Computed values

Calculations on Cu₂YCaGe₂ in P3̄m1 with r²SCAN (remark: doubtful: it relaxed to a cell whose proportions differ from the given one's by over 8%) yield a minimum optical phonon frequency ω_min at the Γ point (imaginary modes negative) of 77.06 cm^-1.
Calculations on HfY₂As₃ in P3̄m1 (on the lattice of Y2HfP3) with r²SCAN yield a calculated band gap of 0.00 eV.
Calculations on ordered Si₀.₄Ge₀.₆ in C2/m with PET-OMAD-S (machine-learned potential) yield an atomic volume of 21.5 Å^3/atom.
Calculations on Cu4Sn in I4/m with HSE yield an atomic volume of 13.9 Å^3/atom.
Calculations on SrCaMgGa in F-43m with HSEsol yield a C44 of 31.28 GPa, a polycrystalline Poisson's ratio ν (Hill average) of 0.225, a longitudinal acoustic velocity (polycrystalline average) of 4.208 km s⁻¹, a vt (polycrystal) of 2.508 km s⁻¹ and a θD from the mean sound velocity of 269.6 K.
Calculations on ScNi2Al in P4/mmm with HSE yield a calculated band gap of 0.00 eV.
Calculations on AgHfZr in P4/nmm with rev-vdW-DF2 yield a mean density of states in a window of roughly ±0.2 eV centred on EF of 0.959 states/eV per atom.
Calculations on PbGe in C2/m (at 2 GPa) with GGA-PBEsol yield a mean density of states in a window of roughly ±0.2 eV centred on EF of 0.140 states/eV per atom.
With HSE06+D3, we obtain for W₂HfO₈ in P3̄m1 an atomic volume of 16.6 Å^3/atom.
Calculations on In₂Al₂As₃Bi in R3m with PET-MAD-S 1.6 (machine-learned potential) yield a bulk elastic modulus of 56 GPa.
With GGA-PBEsol, we obtain for Mn2SiSe4 in Cmmm (remark: without LO-TO splitting) a highest optical phonon frequency at Γ of 373 cm^-1.
With GGA-PBEsol, we obtain for A15 Ta3Au in Pm-3n a minimum optical phonon frequency ω_min at the Γ point (imaginary modes negative) of 74.24 cm^-1.
With rVV10, we obtain for γ-H₄NBr in P4/nmm (+1.5% uniaxial strain along [100]) an atomic volume of 11.2 Å^3/atom. When unstrained H4NBr (P4/nmm) is measured, the volume is 11.70 Å³/atom (diffraction).
Calculations on Pd₄Sc₃Y in P4/mmm with r²SCAN yield a mean density of states in a window of roughly ±0.2 eV centred on EF of 0.609 states/eV per atom.
With rev-vdW-DF2, we obtain for SnSTe in C2/m (+1.6% biaxial strain in the (100) plane) a minimum optical phonon frequency ω_min at the Γ point (imaginary modes negative) of 52.31 cm^-1.
With r²SCAN, we obtain for BiMgBaF in P4/nmm (+2% biaxial strain in the (001) plane) a low-frequency dielectric constant of 16.6.
Calculations on LaCuNiGe2 in I-4m2 with GGA-PBEsol yield a mean density of states in a window of roughly ±0.2 eV centred on EF of 0.452 states/eV per atom, a modulus of rigidity (Hill average) of 50.17 GPa, an E_Hill of 131.3 GPa, a C11 of 202.8 GPa, a C12 of 60.31 GPa and a C13 of 83.51 GPa.
Calculations on SnTiO₄ in Cmmm with HSE yield a highest Gamma-point phonon wavenumber of the calculated cell of 800.2 cm^-1.
Calculations on In₃Ni₂ in P3̄m1 (+1.6% uniaxial strain along [11-20]) with r2SCAN+rVV10 yield a mean density of states in a window of roughly ±0.2 eV centred on EF of 0.315 states/eV per atom, an energy relative to the unstrained structure of 1.815 meV/atom and a σ (uniaxial, tension positive) of 2.044 GPa.
With vdW-DF2, we obtain for K2NbSbO6 in Fm-3m (on the lattice of K2NbBiO6) a calculated band gap of 1.39 eV.
With r²SCAN, we obtain for ordered Ge₀.₂₅Sn₀.₇₅Te₀.₇₅Se₀.₂₅ in Amm2 a minimum optical phonon frequency ω_min at the Γ point (imaginary modes negative) of 26.40 cm^-1.
With MACE-MPA-0 (machine-learned potential), we obtain for HgZr₅ in P4/mmm (remark: without LO-TO splitting) a highest optical phonon frequency at Γ of 152 cm^-1.
With DFT-LDA, we obtain for Cd3Sc3P3SeS2 in Cm an atomic volume of 24.9 Å^3/atom.
With r²SCAN, we obtain for RhRbCs₂Cl₆ in Fm3̄m an enthalpy of formation of -1.75 eV atom⁻¹.